## C4H4N8O2 (P2_1/c, monoclinic), +2.4% uniaxial deformation along [001], cell otherwise fixed
rVV10 results
hole mass (harmonic mean over directions): 3.439 m_e

## pyrochlore Bi2Sn2O7, uniaxial strain ∥ [110]: +2%
DFT (LDA) results
theoretical smallest direct gap: 2.797 eV

## HfZrTaS6 (R3, rhombohedral)
DFT (PBEsol) results
remark: doubtful: it includes the strain energy of another functional's geometry
formation energy: -1.41 eV per atom

## CuF2 (I4/mmm, tetragonal)
DFT (PBEsol) results
remark: not the ground state
volume: 10.2 Å³ per atom
observed: CuF2 (P21/c): volume = 11.45 Å³/atom (diffraction)